DFT results

Q: What does DFT-PBE give for monoclinic PtAs2 (space group C2/c) (remark: without LO-TO splitting)?
A: The maximum zone-center phonon frequency (no LO-TO splitting) is 280 1/cm.

Task: estimate the PBE+rVV10L result for Mo4GaSe8 (space group F-43m) (+1% biaxial strain in the (111) plane) (remark: doubtful: the cells may differ in a second way, such as a distortion that only some of them made, so their differences needn't come from the stated change).
Answer: largest atomic spin magnetic moment 0.244 μB

Task: estimate the DFT-PBEsol result for TaMoZr2Si4 (space group Pmmm) (at 2.5 GPa).
Answer: electronic DOS in a window of about ±0.2 eV centered on the Fermi energy 0.665 states/eV per atom

Q: What does DFT-PBEsol give for orthorhombic Mg3SeTe2 (space group Immm)?
A: The mean atomic volume is 23.9 Å3/atom.

Q: What does DFT (LDA) give for V3ReS4Se4 (space group P-6m2)?
A: The electronic DOS in a window of about ±0.4 eV centered on the Fermi energy is 0.699 states/eV per atom, the electron spin polarization in an energy window around EF is -3.41 % and the largest atomic spin magnetic moment is 0.538 μB.

Task: estimate the MACE-MPA-0+D3(BJ) (machine-learned potential) result for monoclinic Cd2MgSeTe2 (space group Cm) (under uniaxial strain of +3% in the [010] direction, other dimensions fixed).
Answer: strain energy 5.349 meV per atom and axial stress under uniaxial loading (tensile positive) 1.731 GPa

Task: estimate the HSEsol result for a sheet of SnO (uniaxial Δa/a0 = +2.4%, with a the shortest lattice vector).
Answer: calculated E_gap 3.85 eV

Q: What does MACE-MPA-0 (machine-learned potential) give for 4H-ZnS (initial space group P63mc)?
A: The mean atomic volume is 20.2 Å3/atom.
Experimentally, it has a volume of 19.81 Å³/atom (4-layer polytype, diffraction).